Simulation summary

Li4SiO4 (space group P-1, no. 2) / DFT-PBEsol / heat of formation: -2.4 eV per atom [observed: Li4SiO4 (P21/m): formation enthalpy -552.5 kcal/mol (298 K)]
stannite Cu2CdGeSe4 (space group I-42m), +0.75% biaxial strain in the (110) plane / DFT-PBEsol / mean atomic volume: 23 Å³/atom
InI (space group Cmcm), -1.6% uniaxial strain along [010] / HSE06@PBE / computed minimum direct band gap: 1.720 eV
brucite MgH2O2 (space group P-3m1, no. 164), sheared by +6.75% between the [0001] and [1-100] axes / DFT (LDA) (remark: without LO-TO splitting) / highest Γ-point phonon frequency: 3657 1/cm [observed: unstrained MgH2O2 (brucite, P-3m1): highest zone-centre phonon 3697 cm⁻¹ (powder, FTIR)]